AgInC4N4 (P-43m) was studied in PBEsol, where its B0 equals 33 GPa.
Within optB86b-vdW, CdRh5 (P4/mmm) (-1.2% uniaxial strain parallel to [110]) is found to have a calculated band gap Eg of 0.00 eV.
Within r2SCAN, V2BC (Amm2) is found to have a unit-cell parameter a of 2.867 angstrom, a cell parameter along the b axis of 3.041 angstrom, a unit-cell parameter c of 7.849 angstrom, a mass density of 6.052 g/cm^3 and a mean nearest-neighbour distance of 1.959 angstrom.
Within revPBE0, N (C2/c) (+2% uniaxial strain along [001], other dimensions held) is found to have a calculated Eg^dir of 10.58 eV. In experiments on N2 (Pa-3), the optical gap is 8.5 eV (film, 6 K, VUV absorption).
Within r²SCAN+SOC, Mo3PtGeSi3 (P4mm) (remark: doubtful: it includes the strain energy of another functional's geometry) is found to have an enthalpy of formation of -0.07 eV atom⁻¹.
BaKSF (P4/nmm) was studied in LDA, where its static dielectric constant κ equals 11.9.
Within MACE-MPA-0 (machine-learned potential), ZnZrO3 (R3c) is found to have an elastic stiffness coefficient c44 of 56.58 GPa, a VRH Poisson's ratio of 0.316, a polycrystalline longitudinal elastic wave velocity vl of 6.424 km/s, a transverse acoustic velocity vT in polycrystalline form of 3.333 km/s and a Debye temperature (elastic) of 482.3 K.
NbV2Ga3 (C2/m) was studied in PET-OMAD-S (machine-learned potential), where its GH equals 51.13 GPa, its isotropic Young's modulus in the Voigt–Reuss–Hill (VRH) scheme equals 137.7 GPa, its VRH Poisson's ratio equals 0.347, its polycrystalline longitudinal elastic wave velocity vl equals 5.296 km/s, its transverse acoustic velocity vT in polycrystalline form equals 2.566 km/s and its Debye temperature (elastic) equals 352.9 K.
Within optB88-vdW, Pb2SrO2I2 (C2/m) is found to have a mean atomic volume of 30.1 Å³ per atom.
Within r2SCAN, Ga2Zn2O5 (R3m) (under biaxial strain of -3% in the (10-10) plane) is found to have a mean atomic volume of 10.6 Å³ per atom.
CdCa2I5Br (Cm) was studied in HSE06+D3(BJ), where its B0 equals 18 GPa.
Ca3SeC3 (P-6m2) (under biaxial strain of +1% in the (0001) plane) was studied in rev-vdW-DF2, where its calculated band gap Eg equals 1.16 eV.
GaMnSi (I4/mmm) (under biaxial strain of +2% in the (001) plane, other dimensions fixed) was studied in SevenNet-0 (machine-learned potential), where its lowest zone-center optical phonon frequency (negative if imaginary) equals 58.06 cm-1.
CrO2 (Fm-3m) (on the lattice of WO2) was studied in LDA, where its lowest zone-center optical phonon frequency (negative if imaginary) equals 233.2 cm-1.
In3AlP2N2 (Pmm2) was studied in HSE06, where its calculated band gap Eg equals 0.41 eV.
AlGa2BP4 (Amm2) was studied in r²SCAN+D4 (remark: without LO-TO splitting), where its highest phonon wavenumber at q = 0 (without LO–TO splitting) equals 616 cm-1.
CrW2Ta (Imm2) was studied in PBEsol+DMFT, where its maximum dynamically screened moment of a d shell in the paramagnetic state equals 0.147 μB, its largest instantaneous d-shell magnetic moment equals 1.892 μB and its m*/m_band equals 1.090.
Ga2Al2SbAs3 (Pmm2) was studied in TPSS, where its harmonic average of the effective mass of holes over crystal directions equals 0.148 m_0.
Within PBEsol, Ti2AgCu (P4mm) (on the lattice of Hf2AgCu) is found to have a lowest zone-center optical phonon frequency (negative if imaginary) of 109.4 cm-1.
Within r2SCAN, SbInF6 (R-3) is found to have a calculated Eg^dir of 3.986 eV.
Within PBEsol, Cu2SrO4 (I41/a) (remark: without LO-TO splitting) is found to have a highest phonon wavenumber at q = 0 (without LO–TO splitting) of 674 cm-1.
Al2SrP2 (P63/mmc) was studied in PBEsol+D3, where its enthalpy of formation equals -0.75 eV atom⁻¹.
Ti2W2CN (I-4m2) was studied in WC, where its density of electronic states g(E) within roughly 0.2 eV on either side of the Fermi level equals 0.726 states/eV per atom.
SnSiO4 (I-4) (-3.6% uniaxial strain parallel to [100]) was studied in DD-RSH-CAM, where its calculated band gap Eg equals 8.07 eV.